crystal  symmetry  case  method  remark  result  lab value
Ga₂CS  P4̄m2  -  DFT-r2SCAN  -  D_calc 4.822 g/cc  -
Al₄P₂AsSb  R3m  -  DFT-PBEsol  -  heat of formation -0.37 eV/atom  -
Pt₃Mg  Pm3̄m  -  HISS+SOC  doubtful  density of states within about 0.2 eV of the Fermi energy 0.605 states/eV per atom; Fermi velocity averaged over the Fermi surface 5.072 10⁵ m/s  -
K₂TlAsBr₆  R3  constrained to the K₂TlAsCl₆ lattice  DFT-HSE06  -  computed band gap 1.65 eV  -
Mn₂RuSi  Pmmm  -  DFT-PBEsol  doubtful; without LO-TO splitting  ω_max(Γ) 369 1/cm  -
RbNa₂OCl  P4/mbm  -  MACE-MPA-0+D3(BJ) (machine-learned potential)  doubtful  Debye temperature from elastic wave velocities 343.5 K  -
Mg₂Hg₅STe₆  R3m  -  DFT-r2SCAN  -  volume 33.5 A^3/atom  -
K₃La₃S₃Te₂Se  Cm  -  DFT-PBEsol  -  min. optical phonon freq. at Γ (imag. as negative) 60.61 1/cm; mean electronic dielectric constant ε∞ 5.617; orientationally averaged refractive index in the long-wavelength limit 2.370  -
Ba₂Cd₃Ag  R3̄m  -  DFT-PBEsol  -  B0 37 GPa  -
FrPtH₂  Cmcm  -  DFT-HSE06  without LO-TO splitting  ω_max(Γ) 1621 1/cm  -
TiNbSe₄  P2/m  (001)-plane biaxial strain: -1%  r2SCAN+D3(BJ)  -  d_max from Ti to its first coordination shell 2.555 Å; strain perpendicular to the (001) plane 0.605 %  -
chalcopyrite CdGeAs₂  -  ε_[110] = +3%, uniaxial  DFT-HSE06  -  computed band gap 0.37 eV  unstrained CdGeAs2 (I-42d): band gap = 0.57 eV
WRu₂Ni  P4/mmm  -  PBEsol+DMFT  -  largest persistent d-electron local moment in the paramagnet 0.075 μB; max. d-shell μ_inst 1.529 μB; quasiparticle mass enhancement 1/Z 1.217  -
AuCu2Zn  I-4m2  -  DFT-HSE06  doubtful: differences from other cells or methods may come from unequal k-meshes, smearings or other settings; without LO-TO splitting  ω_max(Γ) 190 1/cm  -
Ba2AlTaO6  P4/mmm  -  DFT-PBEsol  doubtful  orientationally averaged effective hole mass (harmonic average) 1.400 m_0  -
KNaCdO₂  C2/m  constrained to the RbNaCdO₂ lattice  B3LYP  without LO-TO splitting  ω_max(Γ) 463 1/cm  -
AlInAsBi  Pmm2  -  r2SCAN+SOC  -  heat of formation -0.20 eV/atom  -
RbKPdBr₄  Pmmm  -  rSCAN  -  volume 35.7 A^3/atom  -
Ca4AsTe2Cl  I4/mmm  -  DFT-r2SCAN  -  low-frequency dielectric constant 16.6  -
Bi₄P₂S₃  P3̄m1  -  rVV10  without LO-TO splitting  ω_max(Γ) 255 1/cm  -
VCrSe2  P-4m2  -  MS-B86bl  -  computed band gap 0.00 eV  -
Mg₂AgAlTe₄  I4̄2m  -  DFT-r2SCAN  -  elastic modulus C13 35.80 GPa; elastic modulus C33 53.57 GPa; elastic modulus C44 20.83 GPa; Voigt-Reuss-Hill Poisson ratio ν_VRH 0.338; longitudinal wave speed cL in a polycrystal 3.730 km/s; polycrystalline shear wave velocity 1.847 km/s  -
ZrRu2Sn  Fm-3m  +1% biaxial strain in the (001) plane  HISS  -  min. optical phonon freq. at Γ (imag. as negative) 187.6 1/cm  -
SrCa2TeO6  R-3  -  DFT-r2SCAN  without LO-TO splitting  ω_max(Γ) 713 1/cm  -
Ba₂SrLa₄O₉  R3  -  PBEsol+D3  -  computed band gap 3.09 eV  -
L12 NbRu₃  -  -  r2SCAN+rVV10  -  volume 14.5 A^3/atom  -
Nb3C  Immm  -  r2SCAN+rVV10  -  heat of formation -0.30 eV/atom  -
HfIr₂In  I4/mmm  -  DFT-r2SCAN  -  volume 16.9 A^3/atom  -
Ca₂Ir  Fm3̄m  -  DFT-PBEsol  -  elastic modulus C44 12.98 GPa; Voigt-Reuss-Hill Poisson ratio ν_VRH 0.322; longitudinal wave speed cL in a polycrystal 3.714 km/s; polycrystalline shear wave velocity 1.903 km/s; Debye temperature from elastic wave velocities 214.4 K  -
Hg₇Cu  Fmmm  -  PET-OMAD-S (machine-learned potential)  without LO-TO splitting  ω_max(Γ) 149 1/cm  -
wurtzite MgSe  P6₃mc  (112̄0)-plane biaxial strain: +1.2%  DFT-PBEsol  -  computed band gap 2.49 eV  unstrained MgSe (zincblende, F-43m): band gap = 4.0 eV
Sr₄GeS₅  I4  -  HSE12s  -  electron effective mass 0.44 m_0  -